Simulation summary

compound & space group & system & method & remark & calculated band gap [eV] & lab value \\
\hline
tin monosulfide (SnS) & #129 & (001)-oriented surface, film 5.7 angstroms in thickness & MVS & - & 1.81 & bulk SnS (alpha-SnS, orthorhombic Pnma): band gap 1.05 eV \\
Pd2YSb & - & (11-20) slab, ~11 Å thick, indexed on the ordered crystal's axes, outermost Pd replaced by Ag & DFT-HSE06 & - & 0.00 & - \\
ZrSSe & #10 & freestanding sheet, 2-layer stack & HISS & - & 1.57 & ZrSSe (P-3m1): band gap 1.46 eV (single crystal, n-type, approximate) \\
GeSn2C3 & P1 & - & DFT-HSE06 & - & 0.00 & - \\
(10-10)-oriented CoAgRb2Cl6 surface & #164 & film 17.8 angstroms in thickness & DFT-HSE06 & - & 2.69 & - \\
Al2Ti8C3NO2 & #8 & - & DFT-HSE06 & - & 0.00 & - \\
(010)-oriented NiPd5GeSi2 surface & #38 & film 22.5 angstroms in thickness & DFT-HSE06 & - & 0.00 & - \\
(10-10)-oriented Al3MnY3Si2 surface & #189 & film 17.7 angstroms in thickness & DFT-r2SCAN & not the ground state & 0.00 & - \\
(100)-oriented La5P4Sb surface & #12 & film 18.6 angstroms in thickness & OFR2 & - & 0.00 & - \\
CaLa2Ag6 & P6/mmm & (10-10) surface, 7.1 Å film & DFT-HSE06 & - & 0.00 & - \\
Nb2Ta2C3 & - & (11-20) slab, ~8 Å thick, indexed on the ordered crystal's axes, outermost Ta replaced by W & DFT-HSE06 & - & 0.00 & - \\
(110)-oriented ZnFe8 surface & #139 & film 11.9 angstroms in thickness & optPBE-vdW & - & 0.00 & - \\
TiIn & Pmma & - & HSEsol & - & 0.00 & - \\
TiGe & - & (001) slab, thickness ≈ 9 Å, Hf substituted for the outermost Ti & LDA (VWN) & - & 0.00 & - \\
(110)-oriented Hf4CN surface & #109 & film 10.7 angstroms in thickness & HSE12s & - & 0.00 & - \\
SnTa5 & - & (010) slab, approx. thickness: 14 Å, orientation: {110} (parent cubic basis), substitution: W for outermost Ta & DFT-HSE06 & - & 0.00 & - \\
lithium hexafluoroplumbate (Li2PbF6) & #162 & (11-20)-oriented surface, film 10.1 angstroms in thickness & HISS & - & 3.08 & - \\
(001)-oriented RuSbAs surface & #14 & film 11.4 angstroms in thickness & DFT-PBEsol & - & 0.00 & - \\
(10-10)-oriented AuNiPd2 surface & #166 & film 5.6 angstroms in thickness & DFT-HSE06 & - & 0.00 & - \\
(010)-oriented TiHf2N surface & #71 & film 8.1 angstroms in thickness & DFT-PBEsol & - & 0.00 & - \\
TiVO4 & Imm2 & (010) surface, 5.6 Å film & HSEsol & - & 1.67 & - \\
(100)-oriented Pd2Y3 surface & #127 & film 7.7 angstroms in thickness & MS-PBEl & - & 0.00 & - \\
AgAu2RhSc4 & #166 & - & DFT-r2SCAN & - & 0.00 & - \\
Rb2NaRhF6 & Fm-3m & - & HISS & - & 5.86 & - \\